Simulation summary

compound & space group & case & method & result & experimental value \\
\hline
B2 Er1 Fe2 & I4/mmm & - & r2SCAN meta-GGA & elastic modulus c$_{11}$ 288 GPa; elastic modulus c$_{12}$ 218 GPa; elastic modulus c$_{13}$ 101 GPa; elastic modulus c$_{33}$ 203 GPa; elastic modulus c$_{44}$ 142 GPa; elastic modulus c$_{66}$ 196 GPa & - \\
ZrSiO$_4$ & I4$_1$/amd & - & r2SCAN meta-GGA & elastic modulus c$_{11}$ 417 GPa; elastic modulus c$_{12}$ 66.3 GPa; elastic modulus c$_{13}$ 154 GPa; elastic modulus c$_{33}$ 480 GPa; elastic modulus c$_{44}$ 110 GPa; elastic modulus c$_{66}$ 49.0 GPa & C11 = 423 GPa (zircon), C12 = 75.3 GPa (zircon, 293 K, resonant ultrasound spectroscopy), C13 = 149.5 GPa (zircon, single crystal, set iii of three), C33 = 500.4 GPa (zircon, 293 K, resonant ultrasound spectroscopy), C44 = 113.6 GPa (zircon), C66 = 48.2 GPa (zircon) \\
Sr2FeRhO6 & Fm-3m & - & r2SCAN+U & elastic modulus c$_{11}$ 304 GPa; elastic modulus c$_{12}$ 106 GPa; elastic modulus c$_{44}$ 87.3 GPa & - \\
TiAgCsCl$_6$ & P312 & - & r2SCAN+rVV10 & average electron effective mass 8.70 m₀ & - \\
PdIr$_3$Ca$_2$Ge$_4$ & P-4m2 & - & r2SCAN meta-GGA & Fermi-level density of states g(E$_F$) in the presence of SOC 0.56 per eV per atom & - \\
La$_2$S$_3$ & C2/m & - & r2SCAN+rVV10 & average volume per atom 31.2 Å³ per atom & La2S3 (Pnma): volume = 25.78 Å³/atom (diffraction) \\
C3H7N3O5 & C2/c & - & r2SCAN+rVV10 shifted to the HSE06 gap & long-wavelength refractive index 1.63; high-frequency relative permittivity 2.64; real refractive index (589 nm) 1.64; zero-frequency electronic birefringence Δn(0) 0.312; birefringence at 589 nm 0.330; constringence 48 & - \\
Ag$_6$YCa$_5$ & Cmmm & - & r2SCAN meta-GGA & product of resistivity and electron mean free path along the least favourable axis 14.2 ×10⁻¹⁶ Ω m² & - \\
AgYSr$_2$Se$_4$ & P2/m & - & r2SCAN+rVV10 & B/G ratio 2.07; P-wave velocity V$_P$ 4.17 km/s; transverse acoustic velocity 2.26 km/s; Debye velocity 2.52 km/s; Debye temperature 251 K; κ$_{ph}$,min 0.54 W/(m·K) & - \\
SnGa$_6$Zn & P-1 & recoil-free γ-ray resonance absorption by tin-119 & r2SCAN meta-GGA & Sn isomer shift δ (vs. CaSnO$_3$ or SnO$_2$) 2.57 mm/s; electric quadrupole splitting at the tin nucleus 1.03 mm/s; V$_{zz}$(Sn) -12.4 ×10²¹ V/m²; EFG asymmetry parameter η at the Sn site 0.03 & - \\
Rh$_5$Ta$_4$ & I4/mmm & - & r2SCAN meta-GGA & imaginary part of the dielectric constant due to interband transitions at 0.5 eV 68; imaginary part of the dielectric constant due to interband transitions at 0.75 eV 47; imaginary part of the dielectric constant due to interband transitions at 1 eV 34; imaginary part of the dielectric constant due to interband transitions at 1.25 eV 28; imaginary part of the dielectric constant due to interband transitions at 1.5 eV 29; imaginary part of the dielectric constant due to interband transitions at 2 eV 31 & - \\
In$_2$Nb$_2$Ti & R-3m & - & r2SCAN meta-GGA & saturation magnetization 0.064 T; Fermi-level spin polarization 18 % & - \\